Simulation summary

- CaTi2O4 in Cmcm: DFT (r2SCAN) volume 10.7 Å³/atom [lab value: volume 10.87 Å³/atom (diffraction)]